First-principles data

Crystal  Space group  System  Functional  Remark  Volume [Å³ per atom]  measured
Au3AgSb  P2/m  -  LDA  -  19.9  -
face-centered cubic Pt  -  -  PBEsol  -  15.1  volume 15.08 Å³/atom (diffraction)
Sn4Se5S3  No. 8  uniaxial [001] strain of +3%  PBE+D3(BJ)  -  25.1  -
MnFe2Ni  P4/mmm  +1% uniaxial strain along [001]  LDA  doubtful  10.0  -
NdB6  No. 221  -  PBEsol  -  9.9  volume 10.05 Å³/atom (diffraction)
BaCO3  No. 62  -  PBE  -  17.4  volume 15.19 Å³/atom (diffraction)
H2FeSeO5  No. 15  -  PBE  -  11.5  -
Ti  Fm-3m  -  PBEsol  -  16.6  Ti (P63/mmc): volume 17.64 Å³/atom (diffraction)
MoSeO4  No. 10  5 GPa  PET-OMat-S (machine-learned potential)  -  11.7  -
Pt2NiCd  C2/m  -  LDA  -  14.5  -
spinel MnO2  -  -  PBEsol  -  10.7  MnO2 (P42/mnm): volume 9.21 Å³/atom (diffraction)
CuBiO2  R-3m  -  PBE  -  13.6  -
PdFe  R-3m  -  PBEsol  not the ground state  13.0  -
P4As  No. 139  -  PBE  -  17.9  -
cubic perovskite MnKF3  No. 221  biaxially strained by -2% in the (001) plane  PBEsol  -  14.3  unstrained MnKF3 (Pm-3m): volume 14.68 Å³/atom (240 K, diffraction)
orthorhombic In2Ba2O5  -  -  r2SCAN  -  17.1  volume 16.97 Å³/atom (diffraction)
MgGeN2  No. 156  biaxially strained by -0.5% in the (0001) plane  PBE  -  12.2  -
NbCu4Li3O8  No. 12  uniaxial [001] strain of -1.2%  PBEsol  -  9.5  -
Sr2HfTiO6  I4/m  -  vdW-DF2  -  13.6  -
SrSi2  P4132  +2.25% biaxial strain in the (001) plane  SevenNet-0 (machine-learned potential)  -  23.5  unstrained SrSi2 (P4332): volume 23.04 Å³/atom (diffraction)
polar orthorhombic ZrO2  -  uniaxial [001] strain of -0.8%  PBE  -  11.6  unstrained ZrO2 (Pca21): volume 11.28 Å³/atom (diffraction)
2H-GaAgO2  -  biaxially strained by -3.6% in the (0001) plane  PET-MAD-S 1.6+D3(BJ) (machine-learned potential)  -  11.1  unstrained GaAgO2 (Pna21): volume 13.59 Å³/atom (293 K, diffraction)
ThSi  No. 194  uniaxial [0001] strain of +3%  PBEsol  -  33.2  unstrained ThSi (Pnma): volume 24.08 Å³/atom (diffraction)
W4S5Se3  No. 8  Cm ordering, 40% unlike pairs  MACE-MPA-0+D3(BJ) (machine-learned potential)  -  18.9  -